Computed values

Calculations on HfZrNbTe6 [P3m1] (+1.6% biaxial strain in the (0001) plane, other dimensions held) with DFT (LDA) yield an electronic density of states near the Fermi level (within about 0.2 eV) of 0.504 states/eV per atom.

With DFT-PBEsol, we obtain for MgCu4P2 [P42/mnm] (remark: without LO-TO splitting) an ω$_{max}$(Γ) of 370 1/cm.

Calculations on LaPdSi [P6$_3$/mmc] with DFT-PBEsol yield a C33 of 114.8 GPa, a C44 of 30.17 GPa, a free-carrier plasma energy averaged over all directions of 4.433 eV, an intraband plasma frequency ω$_p$ (E ∥ ab) of 5.157 eV, an intraband plasma energy for polarisation parallel to the c axis of 2.404 eV and an orientation-averaged ρλ product of 12.06 10⁻¹⁶ Ω m².

Calculations on Pt$_2$AgAu [P2/m] with WC yield an electronic density of states near the Fermi level (within about 0.2 eV) of 0.500 states/eV per atom and a Fermi velocity averaged over the Fermi surface of 6.189 10⁵ m/s.

With DFT (r2SCAN), we obtain for Na$_2$AuPO$_4$ [I$\bar{4}$2m] a frequency of the lowest Γ-point optical mode (negative values denote imaginary frequencies) of -89.05 1/cm, an orientationally averaged electronic relative permittivity ε$_r$,∞ of 3.385 and a mean long-wavelength refractive index of 1.840.

Calculations on MnRh$_2$Al$_3$ [P4/mmm] ((110) in-plane biaxial strain of +2%) with DFT-PBEsol yield a magnetic moment of 0.29 μ_B/atom.

With DFT (r2SCAN), we obtain for Mg2SiO4 [Cmc21] (at 15 GPa) (remark: without LO-TO splitting) an ω$_{max}$(Γ) of 958 1/cm. Measurements on Mg2SiO4 (spinel, Fd-3m) at ambient pressure find a highest zone-centre phonon of 837 cm⁻¹ (powder, micro-Raman).

With hybrid DFT (HSE06), we obtain for Cu2HgSiSe4 [I-42m] a theoretical band gap of 0.94 eV.

Calculations on AgCuSb [F$\bar{4}$3m] (-4.5% (001) biaxial strain, out-of-plane dimension fixed) with DFT (r2SCAN) yield an electronic density of states near the Fermi level (within about 0.2 eV) of 0.302 states/eV per atom, a Fermi velocity averaged over the Fermi surface of 10.73 10⁵ m/s, an E(ε) − E(0) of 54.21 meV per atom and an average in-plane normal stress (+ tensile, − compressive) of -11.33 GPa.

With SCAN+rVV10, we obtain for ZrTi$_2$Pt$_3$Si$_3$ [P3m1] ((0001) in-plane biaxial strain of -1%) a theoretical E$_g$ (direct) of 1.651 eV.

Calculations on TiV2Rh9 [P-3m1] with DFT (r2SCAN) yield a D$_{calc}$ of 10.95 g/cm³, a ⟨d$_{NN}$⟩ of 2.662 Å, an a-axis length of 5.358 Å, a length of lattice vector c of 6.563 Å, an average distance from Ti to its 12 nearest neighbors of 2.691 Å and an average distance from V to its 12 nearest neighbors of 2.673 Å.

Calculations on CuAl$_6$Ge$_2$ [P$\bar{6}$2m] with PET-OMAD-S (machine-learned potential) yield a V/N of 16.4 Å3/atom.

Calculations on IrGe$_2$ [Fm$\bar{3}$m] with WC (remark: doubtful) yield a Fermi velocity averaged over the Fermi surface of 7.297 10⁵ m/s.

With DFT-PBEsol, we obtain for Nb2RuCo [P4/mmm] a frequency of the lowest Γ-point optical mode (negative values denote imaginary frequencies) of 112.4 1/cm.

Calculations on CoRh$_2$Ni [I$\bar{4}$m2] with DFT-PBEsol yield an incompressibility of 241 GPa.

Calculations on SrLu$_2$O$_4$ [Fd$\bar{3}$m] with DFT-PBEsol yield a V/N of 15.6 Å3/atom.